Simulation summary

KBaBiCl$_6$ (Pc) was studied in r2SCAN+rVV10, where its formation energy equals -2.1 eV atom⁻¹.
MnTi$_3$O$_6$ (P1) was studied in r2SCAN+U, where its formation energy equals -3.0 eV atom⁻¹.
YPd$_2$Al$_3$ (P6/mmm) was studied in PBE, where its formation energy equals -0.9 eV atom⁻¹.
Within r2SCAN, LaIrPtSi (Cmcm) is found to have a formation energy of -1.3 eV atom⁻¹.
Within HSE06, CuMnF$_4$ (P2$_1$/c) is found to have a formation energy of -2.4 eV atom⁻¹.
KMnO2 (Pmc21) was studied in r2SCAN+U+rVV10, where its formation energy equals -2.0 eV atom⁻¹.
K$_2$PdAs$_2$ (Cmcm) was studied in PBE, where its formation energy equals -0.5 eV atom⁻¹.
fluorite-type SrCl$_2$ was studied in r2SCAN, where its formation energy equals -2.9 eV atom⁻¹. Measurements on it find a formation enthalpy of -828.4 kJ/mol (298 K).
LiMnO$_2$ (P2$_1$/c) was studied in PBEsol, where its formation energy equals -1.9 eV atom⁻¹. When LiMnO2 (Pmmn) is measured, the formation enthalpy is -839.4 kJ/mol, or -2.175 eV/atom (powder, 300 K).
Within rev-vdW-DF2, Cs$_2$Se (Fdd2) is found to have a formation energy of -1.1 eV atom⁻¹.
Cr$_2$GeO$_5$ (C2/c) was studied in r2SCAN+U, where its formation energy equals -2.2 eV atom⁻¹.
ThUP2 (R-3m) was studied in PBE, where its formation energy equals -1.3 eV atom⁻¹.
LuHfTaO$_6$ (Pna2$_1$) was studied in r2SCAN, where its formation energy equals -3.6 eV atom⁻¹.
Within r2SCAN+rVV10, ScPaF$_8$ (P422) is found to have a formation energy of -4.1 eV atom⁻¹.
Cs$_2$BaI$_4$ (Fd$\bar{3}$m) was studied in PBE, where its formation energy equals -1.6 eV atom⁻¹.
Within PBE, Ag$_2$TeSe (Pca2$_1$) is found to have a formation energy of 0.0 eV atom⁻¹.
MgPtBr$_6$ (Pnn2) was studied in r2SCAN+rVV10, where its formation energy equals -0.8 eV atom⁻¹.
Within r2SCAN, half-Heusler YNiBi is found to have a formation energy of -0.8 eV atom⁻¹.
NaLiSiO3 (P21) was studied in r2SCAN, where its formation energy equals -2.6 eV atom⁻¹.
Be$_5$B$_2$ (I4$_1$/amd) was studied in PBE, where its formation energy equals 0.0 eV atom⁻¹.
Mn$_3$InC (R$\bar{3}$m) was studied in PBE, where its formation energy equals 0.0 eV atom⁻¹.
KSbS2 (C2/c) was studied in r2SCAN+rVV10, where its formation energy equals -0.9 eV atom⁻¹.
Within PBE, Sc$_3$NiAl$_3$Si$_2$ (P$\bar{6}$2m) is found to have a formation energy of -0.7 eV atom⁻¹.
Within r2SCAN, FeMo$_2$O$_4$(SO$_4$)$_2$ (P$\bar{1}$) is found to have a formation energy of -1.7 eV atom⁻¹.